{"compound": "triclinic Zr₃S₅Se", "space_group": "P1, #1", "system": "point defect Te_Se, 1 in 4", "method": "DFT-LDA", "remark": "doubtful: it includes the strain energy of another functional's geometry", "substitutional energy [eV]": 0.8}
{"compound": "(110) tetragonal Rb₂HgO₂ surface", "space_group": "I4/mmm, #139", "system": "8.7 Å film", "method": "HSE12s+SOC", "calculated bandgap energy [eV]": 3.7}
{"compound": "MoPd2Au2", "space_group": "P-3m1", "system": "neutral Mo vacancy, 35-atom cell", "method": "HSE06 hybrid DFT", "near-Fermi-level density of states (DOS, window half-width ≈ 0.4 eV) [states/eV per atom]": 0.419}
{"compound": "tetragonal La₄PdZn", "space_group": "P4/mcc, #124", "system": "point defect In_Pd, 1 in 4", "method": "r2SCAN meta-GGA", "near-Fermi-level density of states (DOS, window half-width ≈ 0.4 eV) [states/eV per atom]": 1.304}
{"compound": "CuSiO3", "space_group": "Pmma", "system": "P substituting for Si, 25% P", "method": "PBEsol+SOC", "remark": "not the ground state", "total spin magnetic moment of the cell [μB]": 2.994, "largest local magnetic moment (spin contribution) [μB]": 0.514, "maximum magnitude of the site-projected orbital moment [μB]": 0.064}
{"compound": "tetragonal Co₄CuNi₃P₄", "space_group": "I-42m, #121", "method": "r2SCAN meta-GGA", "crystal density [g/cc]": 7.676, "mean nearest-neighbor separation [Å]": 2.157, "unit-cell edge length a [Å]": 4.748, "lattice constant c [Å]": 11.50, "average nearest-neighbor distance around Ni (CN = 8) [Å]": 2.319, "average nearest-neighbor distance around Cu (CN = 8) [Å]": 2.350}
{"compound": "tetragonal ScNbGe", "space_group": "I4/mmm, #139", "system": "point defect Ge_Sc⁰, 30-atom cell", "method": "BEEF-vdW", "near-Fermi-level density of states (DOS, window half-width ≈ 0.4 eV) [states/eV per atom]": 0.777}
{"compound": "La4Pd2Ag5", "space_group": "P-1", "system": "neutral Ag vacancy (site 3 of 3), 33-atom cell", "method": "HSE03", "near-Fermi-level density of states (DOS, window half-width ≈ 0.4 eV) [states/eV per atom]": 0.623}
{"compound": "orthorhombic NbMoSi", "space_group": "Pnma, #62", "system": "point defect v_Nb⁰, 24-atom cell", "method": "HSE06 hybrid DFT", "near-Fermi-level density of states (DOS, window half-width ≈ 0.4 eV) [states/eV per atom]": 0.462}
{"compound": "TaS3", "space_group": "P21/m", "experimental value": "TaS3 (C2/m): volume 19.46 Å³/atom (293 K, diffraction)", "method": "r2SCAN+D3(BJ)", "average volume per atom [Å3/atom]": 19}
{"compound": "cubic IrSn₂", "space_group": "Fm-3m, #225", "system": "point defect Ti_Sn, 1 in 16", "method": "PET-OMat-S (machine-learned potential)", "substitutional energy [eV]": -0.8}
{"compound": "Fe5Pt4Ni4", "space_group": "P-1", "system": "Ga substituting for Fe (next to 4 Fe, 3 Ni and 5 Pt), 1 in 10", "method": "DFT (PBEsol)", "near-Fermi-level density of states (DOS, window half-width ≈ 0.4 eV) [states/eV per atom]": 1.036, "spin polarisation of the electronic states near the Fermi level [%]": -43.63, "total spin magnetic moment of the cell [μB]": 32.22, "largest local magnetic moment (spin contribution) [μB]": 2.849}
{"compound": "Sr2NiF6", "space_group": "P-3m1", "method": "r2SCAN meta-GGA", "E_form [eV atom⁻¹]": -3.5}
{"compound": "cubic Zr₃V₃C", "space_group": "Fd-3m, #227", "system": "point defect Mo_V (site 1 of 2), 1 in 12", "method": "r2SCAN+D3(BJ)", "near-Fermi-level density of states (DOS, window half-width ≈ 0.4 eV) [states/eV per atom]": 1.097}
{"compound": "(001) monoclinic Ta₉Nb₂ surface", "space_group": "C2/m, #12", "system": "10.9 Å film", "method": "r2SCAN+SOC", "near-Fermi-level density of states (DOS, window half-width ≈ 0.2 eV) [states/eV per atom]": 1.308}
{"compound": "Nb₈V₂Mo", "system": "(100)-oriented film, about 8 Å thick (on the ordered crystal's own axes)", "method": "r2SCAN meta-GGA", "work function Φ [eV]": 4.0}